First-principles data

When gallium phosphide (GaP) is calculated with PBEsol, the static relative permittivity is 12.7. Experiment gives it a static permittivity of 11.1 (cubic).
We ran PBEsol on trirutile MgTa2O6 (P = 16 GPa) and found that its static relative permittivity is 25.6. Experimentally, MgTa2O6 (P42/mnm) at ambient pressure has a static permittivity of 28 (powder, microwave dielectric measurement).
We ran PBEsol on zinc-blende ZnS in F-43m (+1.5% biaxial strain parallel to (110), zero out-of-plane strain) and found that its static relative permittivity is 9.4. In experiments on unstrained ZnS (F-43m), the static permittivity is 8.32 (experimental value quoted from earlier work).
When cesium oxide (CsO) in Immm (+2% strain applied along the [001] axis) is calculated with PBEsol, the static relative permittivity is 7.8.